Calculated properties

compound	symmetry	case	experiment	functional	remark	result
Ga4Al2N3As3	P3m1	-3% biaxial strain in the (0001) plane, other dimensions held	-	DFT-r2SCAN	-	density of states within about 0.4 eV of the Fermi level 0.073 states/eV per atom; energy relative to the unstrained cell 23.49 meV/atom; mean in-plane stress, positive in tension -8.075 GPa
PdAu3 intermetallic	No. 139	uniaxial strain ∥ [001]: -0.75%	-	EAM (force field)	-	energy relative to the unstrained cell 0.146 meV/atom; uniaxial stress, positive in tension -0.374 GPa
NiAu	R-3m	-	-	DFT-PBEsol	-	volume 14 Å³/atom
Ta3Se4	C2/m	-	-	DFT-PBE	-	mean distance from the Se site to its first shell of neighbours 2.677 Å
WTaSe2Te2	-	sheet	-	RPBE	doubtful	work function 4.5 eV
NbPt3S6Se2	No. 10	-	-	PBE+D3(BJ)	doubtful	density of states within about 0.4 eV of the Fermi level 0.360 states/eV per atom
ScGa2AlN4 (scandium gallium aluminum nitride)	No. 111	(001) biaxial strain, ε∥ = +1%, ε⊥ = 0	-	PET-OMAD-S (machine-learned potential)	-	energy relative to the unstrained cell 2.769 meV/atom; mean in-plane stress, positive in tension 3.648 GPa
PtAl2 intermetallic	No. 139	-	PtAl2 (Fm-3m): volume = 17.20 Å³/atom (diffraction)	DFT-PBEsol	-	volume 15 Å³/atom
CuAlSe2	R-3m	-	CuAlSe2 (chalcopyrite, I-42d): band gap = 2.7 eV (direct)	HSEsol	-	calculated smallest direct gap 2.672 eV
Ti2CoCu intermetallic	No. 123	(100) biaxial strain, ε∥ = +1%, ε⊥ = 0	-	DFT (LDA)	doubtful	largest spin moment on one atom 0.000 μB
Hf3Zr2C5 (hafnium zirconium carbide)	No. 166	strained +3.6% in shear between [0001] and [1-100]	-	DFT-r2SCAN	-	density of states within about 0.2 eV of the Fermi level 0.122 states/eV per atom
Ge3Ga2S6	No. 160	-	-	MACE-MPA-0 (machine-learned potential)	doubtful: it includes the strain energy of another functional's geometry	formation energy -0.3 eV/atom